r²SCAN run on rubidium thallium chloride (RbTlCl3) (space group Fm-3m, No. 225) finished: enthalpy of formation = -1.5 eV per atom
PET-MAD-S 1.6 (machine-learned potential) run on scandium aluminum nitride (Sc3Al2N5) (space group Immm, No. 71) finished: enthalpy of formation = -1.9 eV per atom
rSCAN run on alpha-Ga2O3 (remark: doubtful: it includes the strain energy of another functional's geometry) finished: enthalpy of formation = -2.1 eV per atom [observed: Ga2O3 (monoclinic, C2/m): formation enthalpy -1089.1 kJ/mol (298 K)]
MACE-MPA-0 (machine-learned potential) run on In2AlPAs2 (space group Imm2) finished: enthalpy of formation = -0.3 eV per atom
DFT-LDA run on CoGeNiSi (space group Pmn21, No. 31) (remark: doubtful: it includes the strain energy of another functional's geometry) finished: enthalpy of formation = -0.4 eV per atom
PET-OMat-S (machine-learned potential) run on PtFeCo3Ni3 (space group C2/m) finished: enthalpy of formation = 0.0 eV per atom
r²SCAN+D3(BJ)+SOC run on In3Sn intermetallic (space group Cm, No. 8) (remark: doubtful: it includes the strain energy of another functional's geometry) finished: enthalpy of formation = 0.0 eV per atom
DFT-LDA run on zirconium telluride (ZrTe2) (space group P-3m1, No. 164) (remark: doubtful: it includes the strain energy of another functional's geometry) finished: enthalpy of formation = -0.9 eV per atom [observed: formation enthalpy -294.1 kJ/mol (powder, 298.15 K, fluorine combustion calorimetry)]
r²SCAN run on potassium lanthanum hafnium oxide (KLaHf2O6) (space group I-42m, No. 121) finished: enthalpy of formation = -3.5 eV per atom
PET-OMat-S+D3(BJ) (machine-learned potential) run on lithium scandium sulfide (LiScS2) (space group R-3m, No. 166) finished: enthalpy of formation = -1.9 eV per atom
rSCAN run on hafnium zirconium nitride (Hf5ZrN6) (space group P-6m2, No. 187) finished: enthalpy of formation = -2.0 eV per atom
GGA-PBEsol run on titanium zirconium niobium oxide (TiZr2NbO8) (space group Pmmm, No. 47) (remark: doubtful) finished: enthalpy of formation = -3.1 eV per atom
r²SCAN run on titanium silicide (TiSi) (space group Cmmm, No. 65) finished: enthalpy of formation = -0.5 eV per atom [observed: TiSi (Pnma): formation enthalpy -143 kJ/mol (mass spectrometry)]
r²SCAN run on silver tantalum sulfide (AgTaS3) (space group Cmcm, No. 63) finished: enthalpy of formation = -0.8 eV per atom
MACE-MPA-0 (machine-learned potential) run on IrCoAl2 intermetallic (space group P4/mmm, No. 123) finished: enthalpy of formation = -0.8 eV per atom
RPBE run on Mn2Fe3 intermetallic (space group Fmmm, No. 69) (remark: doubtful: it includes the strain energy of another functional's geometry) finished: enthalpy of formation = 0.2 eV per atom
r²SCAN+D3(BJ) run on Ge3S6Se2Sn (space group P1, No. 1) finished: enthalpy of formation = -0.4 eV per atom
PET-OMat-S (machine-learned potential) run on ruthenium nickel silicide (RuNi7Si4) (space group C2/m, No. 12) finished: enthalpy of formation = -0.5 eV per atom
r²SCAN run on hafnium titanium oxide (HfTiO4) (space group C2/m, No. 12) (remark: doubtful: it includes the strain energy of another functional's geometry) finished: enthalpy of formation = -3.6 eV per atom [observed: HfTiO4 (orthorhombic alpha-PbO2 type, disordered, Pbcn): formation enthalpy -2034 kJ/mol, or -3.513 eV/atom (powder, 298 K, oxide-melt solution calorimetry with tabulated oxide enthalpies)]
MACE-MPA-0 (machine-learned potential) run on Ni2Cu3 intermetallic (space group C2/m, No. 12) finished: enthalpy of formation = 0.0 eV per atom
PBE+D3(BJ) run on TaNbMo2O11 (space group R3m) finished: enthalpy of formation = -2.4 eV per atom
WC run on titanium zirconium sulfide (TiZr2S6), two-dimensional structure finished: enthalpy of formation = -1.6 eV per atom
GGA-PBE run on W2MoO9 (space group Cmmm) finished: enthalpy of formation = -2.1 eV per atom
PBEsol+D3(BJ) run on wurtzite InP (remark: doubtful: it includes the strain energy of another functional's geometry) finished: enthalpy of formation = -0.1 eV per atom [observed: InP (F-43m): formation enthalpy -88.7 kJ/mol (298 K)]